DFT results

| Formula | Symmetry | Case | Method | Result | experiment |
|---|---|---|---|---|---|
| ilmenite-type magnesium metagermanate | - | - | LDA | computed smallest direct gap 4.168 eV | MgGeO3 (Pbca): optical gap 5.68 eV (polycrystal, 295 K, diffuse reflectance) |
| PbN₃Br | No. 11 | - | r²SCANh | computed smallest direct gap 3.921 eV; median of the energy distribution of optical transitions 6.177 eV | - |
| AsOF | No. 9 | ε_biax = +2% in the (100) plane | HSE06+D3 | computed smallest direct gap 5.641 eV; hole effective mass m_h* harmonically averaged over directions 1.646 m₀ | - |
| CuPN₂ | No. 122 | - | r²SCAN | computed smallest direct gap 2.420 eV | - |
| KLaHfTiO6 | F-43m | - | DD-r²SCANH | computed smallest direct gap 4.520 eV | - |
| MgPb₂SnS₄ | No. 12 | - | HSE06 | computed smallest direct gap 1.123 eV | - |
| GaAl₂N₃ | No. 38 | - | HSE06 | computed smallest direct gap 3.709 eV; hole effective mass m_h* harmonically averaged over directions 0.513 m₀ | GaAl2N3 (alloy, P63mc): band gap 4.87 eV (film, optical transmittance and reflectance) |
| Na₃AsS₄ (sodium thioarsenate) | No. 31 | at the lattice parameters of Ag₃AsS₄ | HSE06 | computed smallest direct gap 3.082 eV | - |
| MgNa₂SnS₄ | No. 111 | at the lattice parameters of MgAg₂SnS₄ | evGW@r²SCAN | computed smallest direct gap 4.453 eV | - |
| ordered Ga₀.₇₅Al₀.₂₅Se₀.₆₂₅S₀.₃₇₅ | No. 156 | at p = 4 GPa | r²SCAN+D3(BJ) | computed smallest direct gap 2.017 eV | - |
| pyrochlore bismuth stannate | No. 227 | ε_biax = +2% in the (110) plane | HLE16 | computed smallest direct gap 3.735 eV | - |
| Cs₂TlCl₃ | No. 71 | at the lattice parameters of Cs₂TlBr₃ | rSCAN | computed smallest direct gap 4.485 eV | - |
| ordered Mg₀.₅Hg₀.₅Te | No. 31 | under uniaxial strain of -1.5% in the [010] direction | rev-vdW-DF2 | computed smallest direct gap 0.517 eV | - |
| ordered Sn₀.₅Si₀.₅O₂ | No. 9 | +1.5% shear, axes [001] and [010] | optB88-vdW | computed smallest direct gap 3.405 eV | - |
| C₈H₉NSe | No. 2 | ε_biax = -0.75% in the (001) plane | HSEsol | computed smallest direct gap 2.896 eV | - |
| Fr₂PdF₆ | No. 225 | - | DD-PBE0 | computed smallest direct gap 7.720 eV | - |
| NaAgCdSeS | No. 156 | under uniaxial strain of +1.5% in the [1-100] direction | M06 | computed smallest direct gap 1.475 eV | - |
| ordered CsHgBrI₁.₅Cl₀.₅ | No. 6 | - | r²SCAN+D3(BJ) | computed smallest direct gap 2.536 eV | - |
| C2H2N2S | Pnma | at 4 GPa | PBE0 | computed smallest direct gap 3.735 eV | - |
| beta-CuCNS | No. 186 | - | r²SCAN0 | computed smallest direct gap 4.548 eV | CuCNS (rhombohedral beta-CuCNS, R3m): smallest direct gap 3.84 eV (film, UV-vis absorption) |
| Ag3GeF7 | R3m | +3% uniaxial strain along [11-20] | RS-DDH | computed smallest direct gap 3.554 eV | - |
| beta-silver aluminate | - | under uniaxial strain of +1% in the [010] direction | MS2 | computed smallest direct gap 1.093 eV | - |
| ordered Ca₂NCl₀.₅I₀.₅ | No. 166 | - | PBEsol | computed smallest direct gap 2.295 eV | - |
| Mg₂GeTe₄ | No. 121 | - | r²SCAN | computed smallest direct gap 1.652 eV | - |
| ordered Sc₀.₅Ga₀.₂₅Al₀.₂₅N | No. 82 | - | PBEsol | computed smallest direct gap 2.826 eV | - |
| SnCdSeTe | No. 186 | at the lattice parameters of SnZnSeTe | rev-vdW-DF2 | computed smallest direct gap 0.557 eV | - |
| Sr2PbB3P3O15 | C2 | - | vdW-DF | computed smallest direct gap 5.332 eV | - |
| Na₂SrSe₂ | No. 164 | - | LDA (VWN) | computed smallest direct gap 2.215 eV | - |
| Cs₂YScSe₄ | No. 164 | biaxially strained by +3.6% in the (11-20) plane, cell otherwise fixed | PBEsol | computed smallest direct gap 1.880 eV | - |
| C₁₂H₄Br₄O₂ | No. 14 | at p = 2 GPa | r²SCAN0 | computed smallest direct gap 2.289 eV | - |
| YSbCu₂Te₄ | No. 10 | - | HSE06 | computed smallest direct gap 1.653 eV; median of the energy distribution of optical transitions 3.464 eV | - |
| NaC9H7O7 | P-1 | -1.5% uniaxial strain along [001], other dimensions held | HSE06 | computed smallest direct gap 4.477 eV | - |